DFT results

With PET-OMat-S+D3(BJ) (machine-learned potential), we obtain for a nanosheet of ordered Hf0.5Zr0.5SSe (+2% biaxial strain in its plane) a frequency of the lowest Γ-point optical mode (negative values denote imaginary frequencies) of 50.02 cm^-1.

Calculations on VFe6Co5 [Cmmm] with PBE (remark: doubtful) yield an enthalpy of formation of -0.07 eV/atom.

Calculations on ordered W0.5Mo0.5Se1.5Te0.5 [P3m1, #156] with HSE06 yield a computed bandgap energy of 0.73 eV.

Calculations on cubic perovskite LAO (+0.8% biaxial strain in the (001) plane) with HSE06@PBE yield a computed smallest direct gap of 5.243 eV. In the lab, unstrained LaAlO3 (R-3c) shows a band gap of 5.6 eV (single crystal, optical measurement).

With SevenNet-l3i5 (machine-learned potential), we obtain for FeIr2Ni [P4/mmm] (remark: not the ground state; without LO-TO splitting) a top zone-centre optical mode of 345 cm^-1.

With SCAN, we obtain for K2ZrMoO6 [P4/mmm, #123] (remark: doubtful: it includes the strain energy of another functional's geometry) an enthalpy of formation of -2.63 eV/atom.

Calculations on ZrTi2N3 [P-3m1, #164] with RPBE yield an electronic DOS in a window of about ±0.2 eV centered on the Fermi energy of 0.363 states/eV per atom.

With PBE, we obtain for ordered Mg0.5Zn0.5O [P3m1, #156] (+2.4% biaxial strain in the (0001) plane, other dimensions held) a frequency of the lowest Γ-point optical mode (negative values denote imaginary frequencies) of 135.2 cm^-1 and an average ε∞ of 3.865.

Calculations on ordered Si3.5Ge1.5C2 [Imm2, #44] with PBE yield a computed bandgap energy of 0.00 eV.

With PET-OMAD-S+D3(BJ) (machine-learned potential), we obtain for chalcopyrite CuGaSe2 [I-42d] (+3% biaxial strain in the (001) plane, other dimensions held) a frequency of the lowest Γ-point optical mode (negative values denote imaginary frequencies) of 62.06 cm^-1.

Calculations on TaMo3S8 [P-6m2, #187] (-0.5% biaxial strain in the (0001) plane) with r2SCAN+D3(BJ) yield a unit-cell edge length a of 3.193 Å, a c of 24.62 Å, a crystallographic density Dx of 5.540 g/cm^3, a ⟨dNN⟩ of 2.413 Å, a minimum first-shell distance around Ta of 2.436 Å and a first-shell Ta bond distance (max.) of 2.436 Å.

With PBEsol, we obtain for Li2Nb2O3S3 [R3, #146] an enthalpy of formation of -1.68 eV/atom.

With PET-MAD-S 1.6 (machine-learned potential), we obtain for CrB-type YGe [Cmcm] a mean atomic volume of 22.9 Å³/atom.

Calculations on NaAgCuF4 [Pc, #7] (+2.25% shear strain between [010] and [001]) with PBEsol+U yield a computed bandgap energy of 1.40 eV.

Calculations on Ti4Cr3N7 [C2/m, #12] with HSE03 yield a maximum atom-resolved spin moment of 2.740 μB.

With r2SCAN, we obtain for Sr2HfZrO6 [P21/c] (+0.8% biaxial strain in the (001) plane) a first-shell Zr bond distance (max.) of 2.117 Å and a relative change in the (001) interplanar spacing of -0.588 %.

Calculations on RbLaHf2S6 [P4/mmm, #123] with SevenNet-l3i5 (machine-learned potential) yield a Voigt–Reuss–Hill shear modulus of 34.87 GPa, an isotropic Young's modulus in the Voigt–Reuss–Hill (VRH) scheme of 91.26 GPa, an elastic stiffness constant C11 of 152.7 GPa, an elastic stiffness constant C12 of 34.34 GPa, an elastic stiffness constant C13 of 43.87 GPa and an elastic stiffness constant C33 of 167.4 GPa.

Calculations on Cu2PbTiO4 [I-4m2] with PBEsol yield a mean atomic volume of 12.6 Å³/atom.

Calculations on K3Au3Sb2 [R-3m] (+1.5% uniaxial strain along [0001], other dimensions held) with PBE yield a frequency of the lowest Γ-point optical mode (negative values denote imaginary frequencies) of 27.08 cm^-1.

Calculations on LiPb [Fd-3m, #227] with optB86b-vdW yield an electronic DOS in a window of about ±0.2 eV centered on the Fermi energy of 0.436 states/eV per atom and an average band velocity magnitude at EF of 6.254 10⁵ m/s.

Calculations on ordered Sn0.125Si0.875C [P3m1, #156] (-1.2% biaxial strain in the (0001) plane) with r2SCAN yield a unit-cell edge length a of 3.101 Å, a c of 20.69 Å, a crystallographic density Dx of 3.965 g/cm^3, a ⟨dNN⟩ of 1.891 Å, a minimum first-shell distance around C of 1.835 Å and a first-shell C bond distance (max.) of 2.032 Å.

Calculations on PbZnO2 [P3m1, #156] (at 0.5 GPa) with revPBE yield a computed bandgap energy of 0.90 eV.

Calculations on ordered PbS0.5Se0.5 [P-1, #2] (P-1 order) with PET-OMat-S (machine-learned potential) yield a Voigt–Reuss–Hill shear modulus of 24.45 GPa, an isotropic Young's modulus in the Voigt–Reuss–Hill (VRH) scheme of 62.89 GPa, a highest phonon frequency at q = 0 for the cell used in the calculation of 192.5 cm^-1 and an energy relative to the C2/m ordering of 1.190 meV atom⁻¹.

Calculations on C54 titanium disilicide (at 7.5 GPa) with PET-OMat-S (machine-learned potential) yield a mean atomic volume of 13.4 Å³/atom. In experiments on TiSi2 (Fddd) at ambient pressure, the volume is 14.14 Å³/atom (diffraction).